{"formula": "orthorhombic Ag₈AuIn₂Sb", "sg": "Amm2", "xc": "PBE", "lattice constant a [Å]": 4.186, "b-axis lattice constant [Å]": 6.155, "lattice constant c [Å]": 18.18, "mass density [g/cm3]": 10.01, "mean nearest-neighbour distance [Å]": 2.931, "shortest Sb–X distance (X in the first shell) [Å]": 2.948}
{"formula": "WPN3", "sg": "Amm2", "xc": "PBEsol", "lattice constant a [Å]": 2.755, "b-axis lattice constant [Å]": 5.340, "lattice constant c [Å]": 9.056, "mass density [g/cm3]": 6.402, "mean nearest-neighbour distance [Å]": 1.710, "shortest W–X distance (X in the first shell) [Å]": 2.013}
{"formula": "tetragonal MgNaSb", "sg": "P4/nmm", "observed": "a = 4.653 Å", "xc": "PBEsol", "lattice constant a [Å]": 4.610, "lattice constant c [Å]": 7.634, "mass density [g/cm3]": 3.461, "mean nearest-neighbour distance [Å]": 2.981}
{"formula": "hexagonal LaRe₃Si₂", "sg": "P6/mmm", "case": "ε_biax = +1% in the (0001) plane", "xc": "PBEsol", "lattice constant a [Å]": 5.490, "lattice constant c [Å]": 3.965, "mass density [g/cm3]": 12.09, "mean nearest-neighbour distance [Å]": 2.643, "shortest Si–X distance (X in the first shell) [Å]": 2.538, "distance from silicon to the furthest atom in its first coordination sphere [Å]": 2.538}
{"formula": "YPbPS", "sg": "P4/mmm", "case": "+1.2% biaxial strain in the (001) plane", "xc": "PBE", "lattice constant a [Å]": 4.155, "lattice constant c [Å]": 5.817, "mass density [g/cm3]": 5.939, "mean nearest-neighbour distance [Å]": 2.908, "shortest S–X distance (X in the first shell) [Å]": 2.908, "distance from sulfur to the furthest atom in its first coordination sphere [Å]": 2.938}
{"formula": "PbBi2Te4", "case": "sheet", "xc": "r²SCAN", "lattice constant a [Å]": 4.458, "mean nearest-neighbour distance [Å]": 3.142, "thickness t measured between outermost atomic centres [Å]": 11.36}
{"formula": "orthorhombic SiTi", "sg": "Cmmm", "case": "-2% uniaxial strain parallel to [100]", "observed": "unstrained SiTi (orthorhombic, Pnma): density = 4.32 g/cm³ (theoretical density)", "xc": "PBE", "lattice constant a [Å]": 3.584, "b-axis lattice constant [Å]": 4.246, "lattice constant c [Å]": 3.825, "mass density [g/cm3]": 4.333, "mean nearest-neighbour distance [Å]": 2.621, "shortest Ti–X distance (X in the first shell) [Å]": 2.621}
{"formula": "trigonal CrN₃NbTi", "sg": "P3m1", "case": "ε_biax = +1% in the (112̄0) plane", "xc": "PBEsol", "lattice constant a [Å]": 3.023, "lattice constant c [Å]": 7.296, "mass density [g/cm3]": 6.809, "mean nearest-neighbour distance [Å]": 2.089, "shortest N–X distance (X in the first shell) [Å]": 2.054, "distance from nitrogen to the furthest atom in its first coordination sphere [Å]": 2.206}
{"formula": "trigonal HfS₅Se₅Sn₃Ti", "sg": "P3m1", "case": "ε_biax = -1.5% in the (0001) plane", "xc": "PBE+D3(BJ)", "lattice constant a [Å]": 3.627, "lattice constant c [Å]": 29.67, "mass density [g/cm3]": 5.588, "mean nearest-neighbour distance [Å]": 2.587, "shortest Se–X distance (X in the first shell) [Å]": 2.664, "distance from selenium to the furthest atom in its first coordination sphere [Å]": 2.677}
{"formula": "Cd2HgS2Se", "sg": "P3m1", "xc": "PBE", "lattice constant a [Å]": 4.263, "lattice constant c [Å]": 10.46, "mass density [g/cm3]": 5.731, "mean nearest-neighbour distance [Å]": 2.596, "shortest S–X distance (X in the first shell) [Å]": 2.571, "distance from sulfur to the furthest atom in its first coordination sphere [Å]": 2.589}
{"formula": "rhombohedral C₃GeSn₄", "sg": "R3m", "case": "ε_biax = +2.4% in the (0001) plane", "xc": "rev-vdW-DF2", "lattice constant a [Å]": 3.811, "lattice constant c [Å]": 37.49, "mass density [g/cm3]": 6.166, "mean nearest-neighbour distance [Å]": 2.260, "shortest Sn–X distance (X in the first shell) [Å]": 2.205, "distance from tin to the furthest atom in its first coordination sphere [Å]": 2.296}
{"formula": "TaW2MoS8", "sg": "Pmm2", "xc": "PBE+D3(BJ)", "lattice constant a [Å]": 3.192, "b-axis lattice constant [Å]": 11.98, "lattice constant c [Å]": 5.534, "mass density [g/cm3]": 7.067, "mean nearest-neighbour distance [Å]": 2.413, "shortest W–X distance (X in the first shell) [Å]": 2.406}